First-principles data

coloradoite (mercury(II) telluride), under biaxial strain of -1% in the (110) plane by r2SCAN -> volume 35.2 Å³ per atom [experiment: unstrained HgTe (F-43m): volume = 33.50 Å³/atom (diffraction)]
ZnMnF6 (zinc manganese fluoride) (P312) by MACE-MPA-0 (machine-learned potential) -> volume 12.1 Å³ per atom